Task: estimate the r2SCANh result for rutile MnF2 [P4_2/mnm, tetragonal].
Answer: energy of formation -3.03 eV/atom
Experiment gives MnF2 (P42/mnm) a formation enthalpy of -189 kcal/mol (single crystal, 298 K).

Task: estimate the optB86b-vdW result for mixed-valence perovskite AuCsBr3.
Answer: energy of formation -0.92 eV/atom

Q: What does r2SCAN+D3 give for CuSiO3·H2O dioptase?
A: The energy of formation is -1.70 eV/atom.
In the lab, it shows a formation enthalpy of -324.8 kcal/mol for CuSiO3(H2O), or -1.761 eV/atom (dioptase).

Task: estimate the r2SCAN+D3 result for InSb2Se4Br [C2/m].
Answer: energy of formation -0.51 eV/atom

Task: estimate the r2SCAN0 result for scacchite (MnCl2) [R-3m].
Answer: energy of formation -1.84 eV/atom
In experiments on MnCl2 (R-3m), the formation enthalpy is -112.3 kcal/mol (298 K).

Task: estimate the SCAN result for cubic MnTlCl3.
Answer: energy of formation -1.42 eV/atom

Task: estimate the optB88-vdW result for Hg2Pt [P4/mmm, tetragonal].
Answer: energy of formation -0.01 eV/atom
Experiment gives it a formation enthalpy of -44.4 kJ/mol (quoted).

Q: What does HSE06+D3 give for VGdO4 [I4_1/amd, tetragonal]?
A: The energy of formation is -3.09 eV/atom.